First-principles data

In4AlBP2Bi4 (space group C222), 1/1 superlattice by LDA -> computed band gap 0.00 eV
ZrNb2MoS8 (space group Cm) by rev-vdW-DF2 -> computed band gap 0.00 eV
ordered Ba0.25Sr0.5Ca0.25Ir (space group Pm), 2/2 superlattice by mBEEF -> density of states within about 0.4 eV of the Fermi level 0.539 states/eV per atom
ZrTiSe2S2 (space group P2/m), 2 + 2 superlattice by HSE06+D3(BJ) -> computed band gap 0.65 eV
GaTeSiAs, atomically thin sheet, 180°-twisted bilayer, Te-on-Si stacking by rev-vdW-DF2 (remark: doubtful) -> electron affinity 4.70 eV
InP (space group P42/mnm) by MACE-MPA-0 (machine-learned potential) -> volume 28.0 Å³/atom [measured: InP (F-43m): volume = 25.03 Å³/atom (diffraction)]
Rb2Al2BiAsH2 (space group Pm), 3 + 3 superlattice by TASK -> computed band gap 2.59 eV
GeP, atomically thin sheet, 180°-twisted bilayer, P-on-Ge stacking by r2SCAN+D3(BJ) -> binding energy of the two layers 0.304 J/m²
BaAuSn (space group Pnma) by PET-MAD-S 1.6 (machine-learned potential) -> volume 28.9 Å³/atom
KAlSb (space group C2/m) by PBEsol -> hole mass (harmonic mean over directions) 0.428 m_e
Cs3RbSn4Sb4 (space group Cm) by r2SCAN -> volume 41.3 Å³/atom
NbAu4Ag (space group P4/mmm) by GAM -> volume 18.5 Å³/atom